PBEsol predicts that tetragonal TaVW2 (P4/mmm, no. 123) has an average volume per atom of 15.4 Å^3/atom.
RPBE predicts that ε-hafnium dihydride has an average volume per atom of 9.0 Å^3/atom. As measured, HfH2 (I4/mmm) has a volume of 8.79 Å³/atom (diffraction).
PET-OMAD-S (machine-learned potential) gives tetragonal In3GaN4 (P-4m2, no. 115) an average volume per atom of 14.4 Å^3/atom.
rigid-ion Morse (force field) gives antifluorite lithium oxide (-2% biaxial strain in the (001) plane) an average volume per atom of 8.1 Å^3/atom. Measurements on unstrained Li2O (Fm-3m) find a volume of 8.19 Å³/atom (diffraction).
LDA gives 4H-silver (-1.5% biaxial strain in the (0001) plane) an average volume per atom of 16.0 Å^3/atom. Experiment gives unstrained Ag (P63/mmc) a volume of 18.04 Å³/atom (diffraction).
EAM (force field) predicts that B2 MgAg (Pm-3m) (+2.4% biaxial strain in the (110) plane) has an average volume per atom of 20.2 Å^3/atom. Measurements on unstrained MgAg (Pm-3m) find a volume of 18.16 Å³/atom (diffraction).
r2SCAN predicts that hexagonal ReC2 (P63/mmc, no. 194) has an average volume per atom of 9.7 Å^3/atom.
PET-MAD-S 1.6 (machine-learned potential) gives TiAl3-type TaGa3 (-1.2% biaxial strain in the (001) plane) an average volume per atom of 15.2 Å^3/atom. In the lab, unstrained TaGa3 (I4/mmm) shows a volume of 16.05 Å³/atom (diffraction).
r2SCAN gives tetragonal RuRhAl2 (P4/mmm, no. 123) (1 + 1 superlattice) an average volume per atom of 13.2 Å^3/atom.
PBEsol predicts that body-centered cubic lithium has an average volume per atom of 20.1 Å^3/atom. Measurements on it find a volume of 21.61 Å³/atom (293 K, diffraction).
PET-MAD-S 1.6 (machine-learned potential) predicts that rhombohedral NaNCSe (R3m, no. 160) has an average volume per atom of 21.8 Å^3/atom.
LDA gives orthorhombic calcium chloride (Pnnm, no. 58) an average volume per atom of 25.8 Å^3/atom. As measured, it has a volume of 28.09 Å³/atom (diffraction).